Crystal, Symmetry, System, Theory, Remark, Result, experiment
CuAgGa4As2S4, C222, -, r2SCAN+D4+SOC, -, orientationally averaged effective hole mass (harmonic average) 0.244 m₀; alloy formation enthalpy from the I-4m2 parent compounds CuGa2AsS2 and AgGa2AsS2 7.569 meV/atom, -
Cd3HgS2Te2, P3m1, uniaxial [0001] strain of +1%, hybrid DFT (HSE06), -, computed lowest direct bandgap 0.181 eV, -
Ga5Al2As4Sb3, R3m, -, DFT (PBEsol), -, V/N 25 Å³/atom, -
SrSe2, C2/c, -, HSE12, -, computed bandgap 1.8 eV, -
In2Al2PBi3, R3m, -, r2SCAN+D3(BJ), -, enthalpy of formation 0.0 eV per atom, -
CsNaHgSe2, I-4m2, with the lattice vectors of CsNaHgTe2, hybrid DFT (HSE06), -, computed bandgap 1.2 eV, -
Ba3Ta2O8, R-3m, -, WC, -, V/N 17 Å³/atom, -
antifluorite Li2O, -, -, DFT (r2SCAN), -, V/N 8 Å³/atom, volume 8.18 Å³/atom (diffraction)
AgNCO, Cmcm, +2% biaxial (100) strain at constant perpendicular cell length, Hartree-Fock, -, computed bandgap 10.9 eV, unstrained AgNCO (Cmcm): optical gap 4.0 eV (optical)
Cs2RbCl3, P-3m1, -, sX-LDA, -, computed lowest direct bandgap 5.476 eV, -
MoSTe, Cm, -3% uniaxial strain along [010], rVV10, -, V/N 22 Å³/atom, -
SrVF6, R-3m, -, hybrid DFT (HSE06), -, lowest ω_opt(Γ) (< 0 if imaginary) -512.0 cm⁻¹, -
IrRh3P4S4, R3, -, DFT (PBEsol), -, enthalpy of formation -0.9 eV per atom, -
MgNbRh2, P4/mmm, -, DFT (r2SCAN), without LO-TO splitting, maximum zone-center phonon frequency (no LO-TO splitting) 308 cm⁻¹, -
TiV2MoO6, R3, -, DFT (PBEsol), without LO-TO splitting, maximum zone-center phonon frequency (no LO-TO splitting) 628 cm⁻¹, -
Ta2AlC MAX phase, -, -2.4% (10-10) biaxial strain, hybrid DFT (HSE06), -, lowest ω_opt(Γ) (< 0 if imaginary) 71.34 cm⁻¹, -
ZrNi2Si2, I4/mmm, pressurized to 2.5 GPa, DFT (PBEsol), -, C33 308.4 GPa; C44 108.2 GPa; ν_VRH 0.298; longitudinal acoustic velocity (polycrystalline average) 6.921 km/s; transverse elastic wave velocity in the polycrystal 3.713 km/s; Debye temperature from elastic constants 521.7 K, -
TiS3, Cmcm, +1.5% biaxial (010) strain at constant perpendicular cell length, GFN1-xTB (tight binding), doubtful: it relaxed to a cell whose proportions differ from the given one's by over 8%, "energy difference ΔE with respect to the unstrained lattice 3.949 meV/atom; average in-plane normal stress (+ tensile, − compressive) 2.508 GPa", -
La3Y3Zn3Al2Ga, Imm2, -, AM05, doubtful: it includes the strain energy of another functional's geometry, alloy formation enthalpy from the F-43m parent compounds LaYZnAl and LaYZnGa -0.220 meV/atom, -
MgZn2S2Se, Imm2, -, PET-OMat-S (machine-learned potential), -, V/N 22 Å³/atom, -
TaV3Rh4, I4/mmm, -, PET-OMat-S (machine-learned potential), -, arithmetic mean of the Voigt and Reuss shear moduli 90.32 GPa; VRH-averaged elastic modulus E 237.4 GPa; highest zone-center phonon frequency of the computed cell 250.0 cm⁻¹; alloy formation enthalpy from the P4/mmm parent compounds VRh and TaRh 14.12 meV/atom; ν_VRH 0.314; longitudinal acoustic velocity (polycrystalline average) 5.556 km/s, -
MgInGa4S8, F-43m, -, DFT (PBEsol), -, V/N 20 Å³/atom, -
LaYTa2O8, P2, -, vdW-DF-cx, -, computed bandgap 3.9 eV, -
Ca6Mg2Cu3Ag, I4mm, -, PET-OMat-S (machine-learned potential), -, transverse elastic wave velocity in the polycrystal 2.180 km/s; Debye temperature from elastic constants 244.7 K, -
BaCaBi2O4I2, Amm2, -, DFT (PBEsol), -, computed bandgap 2.8 eV, -
HgCd3S2Se2, R3m, -, hybrid DFT (HSE06), -, computed bandgap 1.0 eV, -
InAl2PAs2, Immm, -, hybrid DFT (HSE06), -, bulk elastic modulus 91 GPa, -
MnIn4, Im-3m, -, DFT (r2SCAN), -, density 7.024 g/cm^3; mean distance to the closest neighbouring atom 2.703 Å; lattice parameter along the a axis 6.241 Å; mean In-site bond distance (CN = 2) 2.703 Å, -
ZnAlInO4, Imma, -, TASK, -, effective mass of electrons 0.32 m₀, -
Ca2Pb3O8, C2/m, -, DFT (r2SCAN), -, lowest ω_opt(Γ) (< 0 if imaginary) 74.00 cm⁻¹; direction-averaged optical dielectric constant 4.246; n∞ (orientational average) 2.061, -
ordered Ga0.5Al0.5N, Cm, uniaxial [100] strain of +0.75%, r2SCAN+D4, -, computed lowest direct bandgap 3.439 eV, -
Ga2AlAsSe3, Cm, -, PBE0-1/3, -, computed bandgap 2.5 eV, -